Calculated properties

Task: estimate the PET-OMAD-S (machine-learned potential) result for ScPt (R-3m, rhombohedral).
Answer: shear modulus (VRH average) 40.80 GPa, Young's modulus (Voigt–Reuss–Hill average) 111.3 GPa, stiffness matrix element C11 168.4 GPa, stiffness matrix element C12 121.6 GPa, stiffness matrix element C44 59.25 GPa and max. Γ phonon freq. (computed cell) 229.9 cm⁻¹

Q: What does DFT (r2SCAN) give for cubic BaF2 (under 2 GPa)?
A: The calculated direct band gap is 7.597 eV.
Experimentally, BaF2 (Fm-3m) at ambient pressure has a smallest direct gap of 11.0 eV (far-UV reflectance).

Q: What does B3LYP give for LiCdP (F-43m, cubic) (constrained to the LiZnP lattice)?
A: The calculated band gap is 2.30 eV.
In experiments on unstrained LiCdP (half-Heusler, F-43m), the band gap is 1.3 eV.

Q: What does SevenNet-0 (machine-learned potential) give for ScCuS2 (P3m1)?
A: The enthalpy of formation is -1.31 eV atom⁻¹.

Q: What does PET-OMAD-S (machine-learned potential) give for rock-salt BaS (under 6 GPa)?
A: The V/N is 28.7 Å3/atom.
In experiments on BaS (Fm-3m) at ambient pressure, the volume is 32.58 Å³/atom (diffraction).

Q: What does GW (G0W0@PBE) give for rock-salt SrS (Fm-3m)?
A: The calculated direct band gap is 4.410 eV.
Measurements on SrS (Fm-3m) find a smallest direct gap of 4.83 eV (NaCl structure, 2 K, at X).

Task: estimate the DFT (r2SCAN) result for AlCu (P4/nmm, tetragonal).
Answer: density of electronic states g(E) within roughly 0.2 eV on either side of the Fermi level 0.229 states/eV per atom and average v_F 9.336 10⁵ m/s

Task: estimate the DFT-PBE result for Cu3Sn (P63/mmc).
Answer: density of electronic states g(E) within roughly 0.2 eV on either side of the Fermi level 0.256 states/eV per atom

Q: What does DFT-PBEsol give for TiW2CN2 (P-6m2, hexagonal)?
A: The stiffness matrix element C33 is 868.8 GPa, the stiffness matrix element C44 is 251.9 GPa, the isotropically averaged Drude plasma energy is 2.573 eV, the in-plane Drude plasma frequency is 3.005 eV, the ω_p ∥ c is 1.341 eV and the mean ρ_0 × λ over crystal directions is 25.76 10⁻¹⁶ Ω m².

Task: estimate the PET-OMat-S (machine-learned potential) result for ordered Sc0.5In0.5N (R3m, rhombohedral) (+2.25% [11-20] uniaxial strain, lateral dimensions fixed).
Answer: ΔE vs. the undeformed cell 5.020 meV per atom and stress along the uniaxial loading direction (positive for tension) 4.566 GPa

Task: estimate the DFT-PBEsol result for delafossite AgInO2 (R-3m) (+2.4% biaxial strain in the (0001) plane) (remark: doubtful: the gap is so narrow that the bands may be inverted).
Answer: hole effective mass m_h* harmonically averaged over directions 1.453 mₑ

Q: What does mBJ give for zinc-blende InP (+1.5% (001) biaxial strain, out-of-plane dimension fixed)?
A: The calculated band gap is 1.40 eV.
In the lab, unstrained InP (F-43m) shows a band gap of 1.35 eV (300 K).

Q: What does PET-OMAD-S (machine-learned potential) give for B2 LaCd?
A: The V/N is 29.0 Å3/atom.
In the lab, it shows a volume of 29.89 Å³/atom (diffraction).

Q: What does DFT-PBEsol give for zinc-blende GaAs (F-43m)?
A: The a-axis lattice constant is 5.690 Å, the density ρ is 5.215 g/cm^3, the mean nearest-neighbor separation is 2.464 Å, the smallest first-neighbour distance of arsenic is 2.464 Å and the distance from As to its farthest first-shell neighbor is 2.464 Å.
Experiment gives it a = 5.653 Å (zincblende, table headed low temperature) and a density of 5.32 g/cm³ (cubic, 298 K).

Task: estimate the DFT (r2SCAN) result for CaCu5 (P6/mmm, hexagonal).
Answer: ρ_0 × λ (∥ c) 6.527 10⁻¹⁶ Ω m²

Task: estimate the DFT (LDA) result for ordered Ge0.25Si0.75 (P-4m2, tetragonal) (shear strain of +3% between the [110] and [001] directions).
Answer: ΔE vs. the undeformed cell 4.260 meV per atom and shear stress component 2.216 GPa